First-principles data

optB88-vdW gives Mo$_{7}$N$_{8}$V (P3m1) a density of states within about 0.4 eV of the Fermi level of 0.441 states/eV per atom.
LDA predicts that CuNi$_{2}$Sn (Amm2) (+1.12% [010]/[001] shear strain) has a calculated band gap of 0.00 eV.
r²SCAN gives SiTa (I$\bar{4}$m2) a density of states within about 0.2 eV of the Fermi level of 0.485 states/eV per atom.
In the lab, unstrained BeLiP (anti-PbFCl type, P4/nmm) shows a density of 1.98 g/cm³. In the lab, unstrained BeLiP (P4/nmm) shows a = 3.617, c = 6.032 Å. PBE predicts that BeLiP (P4/nmm) (+1% isotropic strain within the (001) plane) has a lattice constant a of 3.641 Å, a lattice constant c of 5.969 Å, a density of 1.969 g/cm³, a mean distance to the nearest neighbour of 2.349 Å, a shortest distance from P to its first shell of neighbours of 2.237 Å and a longest distance from P to its first shell of neighbours of 2.237 Å.
PBE gives Mn$_{2}$Ru$_{3}$Si$_{3}$ (Pbam) an energy of formation of -0.35 eV per atom.
PBEsol gives As$_{5}$B$_{6}$GaSb$_{2}$ (R3m) an energy of formation of 0.16 eV per atom.
Experiment gives MoO3 (orthorhombic alpha-MoO3, Pnma) a smallest direct gap of 3.2 eV (nanostructure, diffuse reflectance spectroscopy). HSE06@PBE predicts that molybdenum trioxide-II (uniaxial strain ∥ [010]: +0.5%) has a calculated smallest direct gap of 4.230 eV.
PBE predicts that CuGa$_{2}$Gd (Cmmm) has a density of states within about 0.2 eV of the Fermi level of 0.592 states/eV per atom, a spin polarisation near the Fermi level of -7.75 % and a largest spin moment on one atom of 6.822 μB.
GFN1-xTB (tight binding) predicts that CuI (Fm-3m) has an energy relative to the wurtzite structure of 205.4 meV/atom.
MACE-MPA-0 (machine-learned potential) gives AlCo$_{3}$ (P$\bar{3}$m1) (uniaxial strain ∥ [11$\bar{2}$0]: -1%) an energy relative to the unstrained cell of 0.795 meV/atom and a uniaxial stress, positive in tension of -2.211 GPa.
PBEsol predicts that ordered Ta$_{0.5}$Nb$_{0.5}$Si$_{0.5}$Ge$_{0.5}$ (Pmm2) has a density of 9.656 g/cm³, a mean distance to the nearest neighbour of 2.662 Å, a lattice constant a of 3.215 Å, a lattice constant b of 8.102 Å, a lattice constant c of 4.946 Å and a mean distance from the Ta site to its 11 nearest neighbours of 2.829 Å.
SevenNet-0+D3(BJ) (machine-learned potential) predicts that LuIn3O6 (R3) has a volume of 13.2 Å³ per atom.